When BiBeSiBO6 in Pca21 is calculated with DFT (r2SCAN), the magnetic moment is 0.00 μ_B/atom. When LiNbO3-type ZnSnO3 in No. 161 (carriers: electrons) is calculated with a model fitted to full electron-phonon transport (PBEsol, on bands fitted to HSE06's), the n-type PF_max (averaged over directions, model fitted to full electron-phonon matrix elements) is 3.3 μW/(cm K²). We ran hybrid DFT (HSE06) on Ca2V2O7 in C2/m (temperature: 300) and found that its highest principal lattice thermal conductivity at 300 K from the Peierls–Boltzmann equation with the HSE06 hybrid functional is 4.40 W/(m·K), its mean phonon thermal conductivity κ_ph at 300 K for isotopically pure material (Boltzmann transport, HSE06) is 3.84 W/(m·K), its 4ph share of the total scattering rate of heat-carrying phonons at 300 K (HSE06 phonon BTE) is 21.2 %, its thermal-conductivity-weighted median phonon mean free path at 300 K from HSE06 BTE calculations is 15.3 nm, its 300 K lattice thermal conductivity (LTC) along a from the Peierls–Boltzmann equation using HSE06 is 4.11 W/(m·K) and its bb component of the lattice thermal conductivity tensor at 300 K (BTE with HSE06 force constants) is 3.35 W/(m·K). We ran Boltzmann equation in PET-OMat, on a structure that the potential relaxed and DFT didn't on FeAl2(PO4)3 in P-1 (temperature: 300) (remark: without scattering by spins) and found that its orientationally averaged κ_ph at T = 300 K from the BTE with MLIP force constants is 5.03 W/(m·K), its lattice thermal conductivity along the most conductive direction at 300 K from the Boltzmann transport equation with a machine-learned potential is 6.18 W/(m·K), its lattice thermal conductivity along the least conductive direction at 300 K (BTE, machine-learned potential) is 3.83 W/(m·K), its κ_ph anisotropy ratio (max/min, 300 K, MLFF + BTE) is 1.61, its orientation-averaged phonon thermal conductivity at 300 K excluding phonon-isotope scattering (BTE with MLIP force constants) is 5.03 W/(m·K) and its MLIP lattice thermal conductivity in the a direction at 300 K from the phonon BTE is 5.48 W/(m·K). We ran hybrid DFT (HSE06) on RuPoSe in Pca21 and found that its calculated minimum direct band gap is 0.94 eV. We ran DFT (r2SCAN) on Pb2CoTeO6 in P21/c (start: r²SCAN) and found that its energy gap E_g of the r²SCAN calculation used as input to G₀W₀ is 1.67 eV. When BaLaLuTiO6 in Pc is calculated with MPB, on r2SCAN with the gap of HSE06, the min. wavelength for anomalous dispersion (negative β_2) in a waveguide is 597 nm. When BeAlAsTe in No. 186 is calculated with DFT (r2SCAN), the atomic volume is 22.9 A^3/atom. When Chevrel-phase LaMo6S8 is calculated with DFT (r2SCAN), the magnetic moment is 0.00 μ_B/atom. We ran r2SCAN+rVV10 on KW3Te3 in No. 176 and found that its atomic volume is 26.6 A^3/atom. We ran hybrid DFT (HSE06) on ZnRu2Te5 in Imm2 and found that its calculated E_gap is 1.07 eV. We ran Boltzmann equation in r2SCAN on Sr3CaCo4N4 in No. 47 (temperature: 300) and found that its mean phonon Γ/ω (r2SCAN, 300 K) is 1.2 % and its fractional contribution of intermode tunnelling to κ_ph at T = 300 K from the phonon Boltzmann equation in r2SCAN is 1.65 %. When BeTe in No. 160 is calculated with DFT (r2SCAN), the density is 5.01 g/cm^3 and the E_coh is 3.49 eV/atom. As measured, BeTe (F-43m) has a cohesive energy of 661 kJ/mol, or 3.43 eV per atom (heats of formation). As measured, BeTe (zincblende, F-43m) has a density of 5.09 g/cm³ (calculated density). When GdBiFe2O6 in P21/m is calculated with hybrid DFT (HSE06), the calculated E_gap is 3.19 eV. As measured, GdBiFe2O6 (alloy, Pnma) has a band gap of 1.8 eV (UV-vis absorption). We ran DFT (r2SCAN) on the HgCdSi2As4 (110) surface in No. 82 and found that its surface energy σ is 0.58 J m-2. When AgCu2VSe4 in P-42m is calculated with DFT (r2SCAN), the shear modulus of elasticity is 16 GPa and the elastic modulus (E) is 42 GPa. We ran r2SCAN+rVV10 on MgInBr3 in No. 62 and found that its atomic volume is 28.1 A^3/atom. Experimentally, it has a volume of 28.69 Å³/atom (diffraction). We ran r2SCAN with the gap of HSE06, with independent particles on Hf3TiNi4Ge4 in P-43m and found that its Im(ñ) of the film at 365 nm is 2.49 and its refractive index n of the film at 365 nm is 4.02. We ran DFT (r2SCAN) on Pt6Si5 in No. 11 and found that its frequency increase Δω of the highest Raman mode on a linear contraction of 1% is 21.4 cm^-1. We ran DFT (r2SCAN) on MgTi2TaN4 in P4/mmm and found that its bulk modulus is 287 GPa. When Hg5S4O14 in No. 5 (gap: HSE06, wavelength: 589, thickness: 500) is calculated with DFT (r2SCAN), the calculated Kane energy at the minimum direct band gap is 1.57 eV. We ran DFT (r2SCAN) on δ′-LiAl3 and found that its atomic volume is 16.0 A^3/atom. We ran r2SCAN+rVV10 on the (100) surface of rock-salt PbSe in Fm-3m and found that its ionization energy is 4.59 eV. We ran DFT (r2SCAN) on Fe4Co3Ni in No. 229 and found that its shear modulus of elasticity is 89 GPa and its elastic modulus (E) is 231 GPa. We ran hybrid DFT (HSE06) on CoIrSb6 in No. 12 (temperature: 300, grain: 50) (remark: k-mesh untested) and found that its highest principal lattice thermal conductivity at 300 K from the Peierls–Boltzmann equation with the HSE06 hybrid functional is 17.49 W/(m·K), its mean phonon thermal conductivity κ_ph at 300 K for isotopically pure material (Boltzmann transport, HSE06) is 16.64 W/(m·K), its 300 K lattice thermal conductivity (LTC) along a from the Peierls–Boltzmann equation using HSE06 is 17.15 W/(m·K), its bb component of the lattice thermal conductivity tensor at 300 K (BTE with HSE06 force constants) is 16.38 W/(m·K) and its lattice part of the thermal conductivity parallel to c at 300 K (Boltzmann transport theory, HSE06 hybrid DFT) is 15.85 W/(m·K). When EuNiIn4 in No. 63 is calculated with DFT (r2SCAN), the bulk modulus is 62 GPa. When GeSb2 in No. 164 is calculated with r2SCAN+rVV10, the density is 6.91 g/cm^3, the signed distance to the hull of all other phases (positive above) is 137 meV per atom, the E_coh is 3.08 eV/atom and the Fermi-level density of states is 0.46 per eV per atom. We ran DFT (r2SCAN) on CaPdO3 in Cmcm (temperature: 300) and found that its r2SCAN Boltzmann-transport lattice thermal conductivity κ_l along the best-conducting direction at 300 K is 39.82 W/(m·K), its average lattice thermal conductivity κ_L at 300 K without isotope scattering (Boltzmann transport equation, r2SCAN) is 25.37 W/(m·K), its proportion of heat-carrying phonon scattering due to four-phonon interactions in an r2SCAN BTE calculation at 300 K is 4.6 %, its cutoff MFP giving half of the total lattice thermal conductivity at 300 K by the BTE with the r2SCAN meta-GGA is 39.2 nm, its lattice thermal conductivity κ_a at 300 K from r2SCAN BTE calculations is 39.82 W/(m·K) and its κ_lat,b (300 K, BTE, r2SCAN) is 12.75 W/(m·K). When Mn3Ta6O11 in No. 164 is calculated with r2SCAN+U, the shear modulus of elasticity is 82 GPa and the elastic modulus (E) is 216 GPa. When YAlGe in No. 63 (gap: HSE06) is calculated with Meep, on r2SCAN, the two-pitch best-focus delta of the mask is 11.9 nm and the image contrast of the mask's dense lines is 91.7 %. We ran r2SCAN+U on Ni9O13 in No. 12 and found that its atomic volume is 10.1 A^3/atom. When YSc2Zr2N5 in No. 166 is calculated with DFT (r2SCAN), the magnetic moment is 0.00 μ_B/atom.